Computed values

At the r2SCAN+rVV10 level, RhNi3Ag2 (space group Amm2) shows a net magnetization of 0.47 μB/atom. At the BEEF-vdW level, ZrNbMn2 (space group I41/amd) (spins alternating (001) planes) shows a net magnetization of 0.00 μB/atom. At the optPBE-vdW level, Cs2BaIrO4 (space group I-4m2, tetragonal) (remark: not the ground state) shows a net magnetization of 0.00 μB/atom. According to r2SCAN meta-GGA, Sr2Co3O3S2 (space group Pbam, orthorhombic) (remark: not the ground state) has a net magnetization of 0.79 μB/atom. At the DFT (PBEsol) level, Li2CrCl4 (space group C2/m, monoclinic) shows a net magnetization of 0.00 μB/atom. According to r2SCAN meta-GGA, Ba2MnB2O6 (space group C2/m, monoclinic) (spins alternating (110) planes) has a net magnetization of 0.00 μB/atom. At the HSE06 hybrid DFT level, Co3GaGe2 (space group P6/mmm, hexagonal) shows a net magnetization of 0.21 μB/atom. At the DFT-LDA level, MnPd (space group P4/mmm, tetragonal) (+0.75% uniaxial strain along [001]) shows a net magnetization of 0.00 μB/atom. According to DFT (PBEsol), Cr2ZrS4 (space group C2/m) (spins alternating (001) planes) has a net magnetization of 0.00 μB/atom. According to MS0, Hf3FeIr2 (space group P4/mmm) has a net magnetization of 0.14 μB/atom. At the HSE06 hybrid DFT level, CsVCl3 (space group P63/mmc) (+1% biaxial strain in the (0001) plane) (remark: doubtful: the run may have ended in a false, metastable or unconverged electronic or spin state) shows a net magnetization of 0.50 μB/atom. According to optPBE-vdW, Na2VS2F (space group C2/m, monoclinic) (+1.12% shear strain between [010] and [100]) has a net magnetization of 0.00 μB/atom. At the r2SCAN+D3(BJ) level, TaTi2S2Se4 (space group Cm) (on the lattice of TaSn2S2Se4) shows a net magnetization of 0.11 μB/atom. According to r2SCAN meta-GGA, GdNiIn2 (space group Cmcm) has a net magnetization of 1.85 μB/atom. At the MS-B86bl level, VSnNbS6 (space group Cm, monoclinic) shows a net magnetization of 0.21 μB/atom. At the MVS level, Sc2Fe2CSn2 (space group C2/m, monoclinic) (spins alternating (010) planes) shows a net magnetization of 0.00 μB/atom. According to r2SCAN meta-GGA, La2MnCuSi4 (space group Amm2) has a net magnetization of 0.42 μB/atom. According to r2SCAN meta-GGA, MnFeCo3PtNi2 (space group P2/m, monoclinic) (+2.4% biaxial strain in the (001) plane) has a net magnetization of 1.73 μB/atom. According to DFT-LDA, MnN (space group I4/mmm, tetragonal) (-1% biaxial strain in the (100) plane) has a net magnetization of 0.00 μB/atom. At the DFT (PBEsol) level, CoNiPt2 (space group P-1, triclinic) shows a net magnetization of 0.84 μB/atom. At the PBEsol+U+SOC level, Gd2Rh3Al (space group R-3m, rhombohedral) (at 7.5 GPa) shows a net magnetization of 2.36 μB/atom. According to r2SCAN meta-GGA, CaCo5 (space group P6/mmm, hexagonal) (+3.6% shear strain between [11-20] and [1-100]) (remark: doubtful: the cells may be in different spin or electronic states, so their differences needn't come from the stated change) has a net magnetization of 1.40 μB/atom. At the BLYP level, Mo2FePt9 (space group P4/mmm, tetragonal) (remark: doubtful) shows a net magnetization of 0.15 μB/atom. At the r2SCAN-L level, MnFePt2Ni4 (space group Pmm2, orthorhombic) shows a net magnetization of 1.27 μB/atom. According to r2SCAN+rVV10, CrRuCo4Al2 (space group R-3m, rhombohedral) has a net magnetization of 1.00 μB/atom. According to TM, Hf2FeSi (space group Pmmn, orthorhombic) has a net magnetization of 0.17 μB/atom. According to TASK, Ca3HfMn2O9 (space group P-3m1, trigonal) (on the lattice of Sr3HfMn2O9) has a net magnetization of 0.00 μB/atom. According to HSE06 hybrid DFT, GeCrF6 (space group R-3, rhombohedral) has a net magnetization of 0.50 μB/atom. According to r2SCAN meta-GGA, Co5Mo3 (space group P4/mmm, tetragonal) has a net magnetization of 0.57 μB/atom. At the rVV10 level, La2NiO4 (space group I4/mmm, tetragonal) (+2% biaxial strain in the (001) plane) shows a net magnetization of 0.22 μB/atom. Measurements on unstrained Fe3Sn (P63/mmc) find a saturation moment per atom of 1.7 μB (single crystal, 2 K, SQUID magnetometry). According to HISS, Fe3Sn (space group P63/mmc, hexagonal) (+1% uniaxial strain along [1-100]) (remark: doubtful: the cells may be in different spin or electronic states, so their differences needn't come from the stated change) has a net magnetization of 2.12 μB/atom. According to r2SCAN meta-GGA, CaReF6 (space group R-3m, rhombohedral) has a net magnetization of 0.38 μB/atom.